Experiment gives unstrained HfO2 (phase not stated) a refractive index of 1.95 (infrared). With HSE06+BSE, we obtain for cotunnite hafnia (Pnma) (+1.5% equibiaxial strain in (001)) a refractive index n at 589 nm with electron-hole interaction of 2.351.
With BEEF-vdW, we obtain for TiPtNiCd (I-4m2) (on the lattice of TiPtNiZn) a near-Fermi-level density of states (DOS, window half-width ≈ 0.2 eV) of 0.712 states/eV per atom, an average Fermi velocity of 1.549 10⁵ m/s and a largest atomic spin magnetic moment of 0.000 Bohr magnetons.
With DFT-r2SCAN, we obtain for monoclinic CuBSSe (Cc) (12 GPa) an effective mass of electrons of 0.41 m_e.
With PBEsol0, we obtain for trigonal Hf4SnS9Se (P3m1) (6 GPa) a calculated VBM–CBM gap of 1.61 eV.
With DFT (LDA), we obtain for orthorhombic Mn5Al (Cmmm) a magnetic moment per atom of 0.54 μ_B/atom.
Calculations on monoclinic Zr4NiPdGe2Si2 (Cm) with DFT-HSE06 yield a near-Fermi-level density of states (DOS, window half-width ≈ 0.2 eV) of 0.366 states/eV per atom.
With r²SCAN0, we obtain for trigonal In2Ga2PSb3 (P3m1) (remark: doubtful) a calculated minimum direct band gap of 0.534 eV.
Calculations on rhombohedral Ti2PtNiSi2 (R3m) ([11-20] axis strained uniaxially by +1.2%) with DFT-PBEsol yield an average volume per atom of 15.4 Å^3/atom.
Calculations on LiOsP2O6 (R3m) with SevenNet-0 (machine-learned potential) yield an average volume per atom of 14.2 Å^3/atom.
With DFT-PBEsol, we obtain for monoclinic Nb3V3Fe2 (C2/m) an E_f of -0.02 eV atom⁻¹.
With DFT-r2SCAN, we obtain for cubic NaBaCoH6 (F-43m) (under +1.12% shear between [110] and [001]) a calculated VBM–CBM gap of 2.43 eV.
With PET-OMat-S (machine-learned potential), we obtain for hexagonal V3Ir3Ge2Si (P-62m) an average volume per atom of 14.7 Å^3/atom.
With DFT-r2SCAN, we obtain for TiAgNiGa (F-43m) an E_f of -0.21 eV atom⁻¹.
With HSE12s, we obtain for tetragonal YGe2 (I4/mmm) (remark: doubtful: it includes the strain energy of another functional's geometry) a total energy with respect to the AlB2 structure type of 140.3 meV atom⁻¹.
With PBEsol+DMFT, we obtain for tetragonal TaMoCo4Al2 (P4/mmm) (-1.5% equibiaxial strain in (001)) a largest persistent d-electron local moment in the paramagnet of 0.542 Bohr magnetons, a highest instantaneous on-site magnetic moment of the d electrons of 1.761 Bohr magnetons and a quasiparticle mass enhancement 1/Z of 1.904.
With DFT-PBEsol, we obtain for trigonal RbKPb2P2 (P3m1) an E_f of -0.27 eV atom⁻¹.
Calculations on trigonal MoSn2S6 (P-31m) with MS2 (remark: doubtful: it includes the strain energy of another functional's geometry) yield an E_f of -0.47 eV atom⁻¹.
With DFT-r2SCAN, we obtain for tetragonal Li2LaYS4 (I-4m2) (lattice fixed to that of Li2YLuS4) a ⟨dNN⟩ of 2.682 Å and an average nearest-neighbor distance at the 6-coordinate La site of 2.745 Å.
With r²SCAN+rVV10, we obtain for monoclinic PbHg2S2Se (C2) (lattice fixed to that of CdHg2S2Se) a ⟨dNN⟩ of 2.525 Å and an average nearest-neighbor distance at the 4-coordinate Pb site of 2.848 Å.
With AM05, we obtain for hexagonal FeAl6Ge2 (P-62m) a near-Fermi-level density of states (DOS, window half-width ≈ 0.2 eV) of 0.285 states/eV per atom.
Calculations on Ca3Co3PbSn2 (Imm2) with DFT-PBE yield an average volume per atom of 21.6 Å^3/atom.
Calculations on hexagonal Ti4Al3 (P6/mmm) ([11-20] axis strained uniaxially by +2%) with vdW-DF-C09 yield a near-Fermi-level density of states (DOS, window half-width ≈ 0.2 eV) of 0.600 states/eV per atom.
With DFT-PBEsol, we obtain for TiTaRuCo3 (R3m) an E_f of -0.26 eV atom⁻¹.
Calculations on SrFeBi2O6 (R3) (+3% uniaxial strain along [0001]) with MS1 yield a magnetic moment per atom of 0.40 μ_B/atom.
With LMBJ, we obtain for monoclinic Sr2AuAsO6 (C2/m) an effective mass of electrons of 2.60 m_e.
Experimentally, Sr2Nb2O7 (Cmc21) has a = 3.933, b = 26.726, c = 5.683 Å (on the paper's own axes) and a density of 5.1 g/cm³ (X-ray density). With DFT-r2SCAN, we obtain for orthorhombic Sr2Nb2O7 (strontium pyroniobate) (Cmc21) a cell parameter a of 3.964 Å, a unit-cell parameter b of 26.90 Å, a c of 5.737 Å, a density of 5.135 g/cm^3, a ⟨dNN⟩ of 2.013 Å and a shortest bond length from Sr to its first coordination sphere of 2.469 Å.
Calculations on rutile tungsten dioxide with DFT-PBEsol yield a near-Fermi-level density of states (DOS, window half-width ≈ 0.2 eV) of 0.291 states/eV per atom.
With r²SCAN+D3(BJ), we obtain for monoclinic ZrTeS2 (Pm) (+2% equibiaxial strain in (001)) an energy relative to the unstrained structure of 5.610 meV atom⁻¹ and an average of the two in-plane principal stresses (tension taken as positive) of 1.823 GPa.
Calculations on rhombohedral YPd4Cu2Si (R-3m) (biaxially strained by +1.5% in the (0001) plane, cell otherwise fixed) with DFT-r2SCAN yield a near-Fermi-level density of states (DOS, window half-width ≈ 0.2 eV) of 0.447 states/eV per atom and an average of the two in-plane principal stresses (tension taken as positive) of 4.656 GPa.
Calculations on trigonal NiRuF6 (P312) with TPSS yield a near-Fermi-level density of states (DOS, window half-width ≈ 0.2 eV) of 0.617 states/eV per atom, a DOS spin polarization near EF of -100 % and a largest atomic spin magnetic moment of 1.715 Bohr magnetons.
With DFT-HSE06, we obtain for Zr4NbC5 (I4/m) an E_f of -0.97 eV atom⁻¹.
With PET-OMat-S (machine-learned potential), we obtain for orthorhombic AlBiS (Cmc21) (remark: without LO-TO splitting) a maximum zone-center phonon frequency (no LO-TO splitting) of 414 cm^-1.